First-principles data

CdGeSb2Te5 (space group #156), -1.5% biaxial strain in the (0001) plane by rev-vdW-DF2 -> unit cell dimension a 4.256 Å, c 17.17 Å, density 6.576 g cm⁻³, mean NN distance 3.002 Å, shortest Cd–neighbor distance in the first coordination shell 3.009 Å, first-shell Cd bond distance (max.) 3.030 Å
SrY2Si2 (space group P4mm), -1% uniaxial strain along [001] by PBE -> unit cell dimension a 5.200 Å, c 6.785 Å, density 2.911 g cm⁻³, mean NN distance 2.861 Å, shortest Si–neighbor distance in the first coordination shell 2.773 Å, first-shell Si bond distance (max.) 3.020 Å
CdI2, 2D form by PBEsol -> unit cell dimension a 4.217 Å, mean NN distance 2.972 Å, geometric thickness (center to center of the outermost atoms) 3.408 Å
WMoO6 (space group P4/mmm), at 4 GPa by r2SCAN -> unit cell dimension a 3.781 Å, c 7.561 Å, density 5.773 g cm⁻³, mean NN distance 1.888 Å, shortest Mo–neighbor distance in the first coordination shell 1.885 Å, first-shell Mo bond distance (max.) 1.890 Å
Ta2N (space group #162) by PBEsol -> unit cell dimension a 5.267 Å, c 4.917 Å, density 15.86 g cm⁻³, mean NN distance 2.138 Å [measured: a = 5.255, c = 4.919 Å (trigonal); Ta2N (hexagonal, P63/mmc): density = 15.86 g/cm³ (theoretical density)]
Li6NAs (space group #187) by PBEsol -> unit cell dimension a 4.015 Å, c 7.017 Å, density 2.213 g cm⁻³, mean NN distance 2.194 Å
NbNa3O8 (space group #121), -1% biaxial strain in the (001) plane by PBE -> unit cell dimension a 6.153 Å, c 8.207 Å, density 3.099 g cm⁻³, mean NN distance 1.757 Å, shortest Na–neighbor distance in the first coordination shell 2.319 Å, first-shell Na bond distance (max.) 2.382 Å
L12 Rh3Hf, at 5 GPa by PBEsol -> unit cell dimension a 3.864 Å, density 14.03 g cm⁻³, mean NN distance 2.732 Å, shortest Rh–neighbor distance in the first coordination shell 2.732 Å, first-shell Rh bond distance (max.) 2.732 Å, relative volume variation -1.907 % [measured: Rh3Hf (Pm-3m) at ambient pressure: a = 3.912 Å (experimental value quoted from earlier work)]
VRb2O3 (space group #64) by PBE+U -> unit cell dimension a 6.017 Å, unit-cell parameter b 12.29 Å, c 13.37 Å
NbN (space group Fm-3m) by r2SCAN -> unit cell dimension a 4.411 Å, density 8.273 g cm⁻³, mean NN distance 2.206 Å [measured: a = 4.388 Å (fcc), density = 8.43 g/cm³ (B1 (NaCl))]
ScZnTlC2 (space group P-4m2) by PBE -> unit cell dimension a 3.938 Å, c 5.596 Å, density 6.481 g cm⁻³, mean NN distance 2.305 Å, shortest Sc–neighbor distance in the first coordination shell 2.218 Å, first-shell Sc bond distance (max.) 2.218 Å
In5P4As (space group #160) by PBE -> unit cell dimension a 4.246 Å, c 52.01 Å, density 4.743 g cm⁻³, mean NN distance 2.588 Å, shortest In–neighbor distance in the first coordination shell 2.579 Å, first-shell In bond distance (max.) 2.670 Å